Computed values

Task: estimate the DFT (r2SCAN) result for TiMo7 (P4/mmm).
Answer: V/N 15.6 Å3/atom

Q: What does DFT (r2SCAN) give for Sr2ZnMoO6 (I4/m)?
A: The V/N is 12.4 Å3/atom.
Experimentally, it has a volume of 12.46 Å³/atom (diffraction).

Task: estimate the r²SCAN+rVV10 result for Ca3PI3 (I4132).
Answer: V/N 32.9 Å3/atom
In the lab, it shows a volume of 33.35 Å³/atom (diffraction).

Q: What does DFT (r2SCAN) give for InB3O6 (Ibam)?
A: The V/N is 9.2 Å3/atom.

Task: estimate the DFT (r2SCAN) result for YMnSi (P4/nmm).
Answer: V/N 19.3 Å3/atom

Task: estimate the DFT (r2SCAN) result for copper (Cu) (Im-3m).
Answer: V/N 11.5 Å3/atom
In experiments on Cu (Fm-3m), the volume is 11.60 Å³/atom (diffraction).

Task: estimate the DFT (r2SCAN) result for CdZn3Se4 (P-43m).
Answer: V/N 24.2 Å3/atom

Task: estimate the DFT (r2SCAN) result for SrTa2Sb2O9 (Fmm2).
Answer: V/N 13.9 Å3/atom

Task: estimate the DFT (r2SCAN) result for CuGePSe (Pca21).
Answer: V/N 20.3 Å3/atom

Q: What does DFT (r2SCAN) give for La4CoSn (C2/m)?
A: The V/N is 30.0 Å3/atom.

Q: What does DFT (r2SCAN) give for Be2Pb2AsP3 (C2)?
A: The V/N is 21.5 Å3/atom.

Task: estimate the r²SCAN+rVV10 result for LiSO3F (C2/m).
Answer: V/N 12.2 Å3/atom
When it is measured, the volume is 13.50 Å³/atom (diffraction).

Q: What does DFT (r2SCAN) give for La3Ga2Al9 (Immm)?
A: The V/N is 21.0 Å3/atom.

Task: estimate the DFT (r2SCAN) result for ZnAlAsSe (R3m).
Answer: V/N 22.8 Å3/atom

Task: estimate the r²SCAN+rVV10 result for brenkite (Ca2(CO3)F2).
Answer: V/N 11.5 Å3/atom
In the lab, it shows a volume of 11.82 Å³/atom (diffraction).

Q: What does DFT (r2SCAN) give for Zr2GeTe (R3m)?
A: The V/N is 22.7 Å3/atom.

Task: estimate the DFT (r2SCAN) result for InZr3N2 (P63/mmc).
Answer: V/N 15.6 Å3/atom

Q: What does DFT (r2SCAN) give for CuScSeS (C2/m)?
A: The V/N is 19.6 Å3/atom.

Task: estimate the DFT (r2SCAN) result for barium orthoarsenate (Ba3(AsO4)2) (R-3m).
Answer: V/N 15.8 Å3/atom
Measurements on it find a volume of 15.63 Å³/atom (diffraction).

Task: estimate the DFT (r2SCAN) result for CaZn2 (Imma).
Answer: V/N 20.6 Å3/atom

Q: What does DFT (r2SCAN) give for Pr2InH2 (I4/mmm)?
A: The V/N is 20.4 Å3/atom.

Task: estimate the DFT (r2SCAN) result for cesium aluminate (CsAlO2) (Fd-3m).
Answer: V/N 16.8 Å3/atom
In the lab, it shows a volume of 16.60 Å³/atom (diffraction).

Q: What does DFT (r2SCAN) give for alpha-Al2O3 (R-3c)?
A: The V/N is 8.5 Å3/atom.
Measurements on Al2O3 (R-3c) find a volume of 8.49 Å³/atom (298 K, diffraction).

Task: estimate the DFT (r2SCAN) result for LiTiAl6 (P4/mmm).
Answer: V/N 15.7 Å3/atom